## AlPTeSe3 in P1
LDA results
remark: doubtful: it includes the strain energy of another functional's geometry
energy of formation: -0.2 eV/atom

## beta-oxalic acid (C2H2O4), at 1 GPa
GW (G₀W₀@HSE06) results
theoretical band gap: 7.2 eV

## AlLa2SrN in P4/mmm
optB86b-vdW results
density of states within about 0.2 eV of the Fermi level: 0.648 states/eV per atom

## IO2F in Cc, +3% biaxial strain in the (010) plane, other dimensions held
HSE06+D3(BJ) results
remark: doubtful: it relaxed to a cell whose proportions differ from the given one's by over 8%
lowest optical phonon at the zone centre (negative if imaginary): 76.83 cm⁻¹

## AuSi2P3 in Imm2
PET-OMat-S+D3(BJ) (machine-learned potential) results
shear modulus (Hill average): 45.03 GPa
Young's modulus (Hill average): 117.7 GPa
Poisson's ratio (Hill average): 0.307
longitudinal speed of sound in a polycrystal: 5.640 km/s
transverse speed of sound in a polycrystal: 2.975 km/s
elastic Debye temperature: 372.2 K

## Ca8N2P2TeSe in Amm2
MACE-MPA-0 (machine-learned potential) results
energy of formation: -1.3 eV/atom

## Zr2NS in P63/mmc, on the lattice of Zr2CS
HSE06 results
density of states within about 0.2 eV of the Fermi level: 0.355 states/eV per atom

## Y2AuAg in Amm2
PET-OMat-S (machine-learned potential) results
lowest optical phonon at the zone centre (negative if imaginary): 75.78 cm⁻¹

## CrSiTe3 in R-3, +2.4% uniaxial strain along [1-100], other dimensions held
HSE06+D3(BJ) results
theoretical band gap: 0.8 eV
measured: unstrained CrSiTe3 (layered rhombohedral R-3): band gap 0.4 eV (single crystal, 300 K, UV-visible absorption)

## Al2Ag2Se3Te in C2
PBEsol results
remark: without LO-TO splitting
top optical phonon: 348 cm-1

## L12 Cu3Ag
r2SCAN results
volume: 13 Å³/atom

## CoNiO2 in R-3m
PBEsol+SOC results
density of states within about 0.2 eV of the Fermi level: 0.552 states/eV per atom

## InTi2N MAX phase
LDA results
density of states within about 0.2 eV of the Fermi level: 0.565 states/eV per atom

## RbCs2SbF6 in Fm-3m
r2SCAN results
volume: 23 Å³/atom

## Sc4S2TeSeH4 in C2/m
SCAN results
remark: doubtful: it includes the strain energy of another functional's geometry
energy of formation: -1.3 eV/atom

## HfAl2MgO6 in R3
r2SCAN results
volume: 10 Å³/atom

## Cu2LaGeSi in I4mm
r2SCAN+SOC results
energy of formation: -0.6 eV/atom

## SnCu2SiO6 in Pmm2, +2.25% shear strain between [100] and [010]
PET-OMat-S (machine-learned potential) results
remark: not the ground state; without LO-TO splitting
top optical phonon: 893 cm-1

## Zn5S3Se2 in Cm
PBE0 results
volume: 21 Å³/atom

## BiY3O in Pm-3m
r2SCAN results
lattice constant a: 4.800 Å
density: 7.382 g/cm³
mean distance to the nearest neighbour: 2.599 Å
mean distance from Bi to its 12 nearest neighbours: 3.394 Å

## Al6PAs4Sb in P3m1
PBEsol results
lowest optical phonon at the zone centre (negative if imaginary): 37.99 cm⁻¹

## B4P2AsSb in P-4m2
r2SCAN results
hole mass (harmonic mean over directions): 0.240 m_e

## Zn5HgCdO7 in R3m
PBEsol results
lowest optical phonon at the zone centre (negative if imaginary): 10.57 cm⁻¹

## GaInPt10 in C2/m
PET-OMat-S (machine-learned potential) results
bulk modulus: 214 GPa

## ZnMgSe2 in R-3m, -1.2% biaxial strain in the (10-10) plane
SCAN+rVV10 results
volume: 19 Å³/atom

## K2Pb2O3 in I213
r2SCAN results
mean electronic relative permittivity: 4.684
long-wavelength refractive index (mean over directions): 2.164
birefringence (extraordinary less ordinary index): 0.000

## YHfPt4Si2 in P-6m2, on the lattice of YHfPt4Ga2
PBEsol results
theoretical band gap: 0.0 eV

## Sn2Hf3SSe9 in P3m1
rVV10 results
energy of formation: -0.9 eV/atom

## GaAl2As2Bi in I-4m2, on the lattice of GaAl2As2Sb
PBEsol results
theoretical band gap: 0.4 eV

## Al2Pt3Sr in P6/mmm, on the lattice of LaPt3Al2
optB88-vdW results
theoretical band gap: 0.0 eV

## MnMg2I6 in C2/m
PBEsol+SOC results
net moment: 0.6 μB/atom

## Sc2S3 in C2/m, -1.5% uniaxial strain along [010]
WC results
energy relative to the unstrained cell: 1.839 meV/atom
uniaxial stress, positive in tension: -1.761 GPa